DFT results

Calculations on rutile GeO2 [P42/mnm] (+2.4% uniaxial strain along [110]) with r²SCAN yield an average volume per atom of 10 Å3/atom. Experimentally, unstrained GeO2 (P42/mnm) has a volume of 9.23 Å³/atom (diffraction).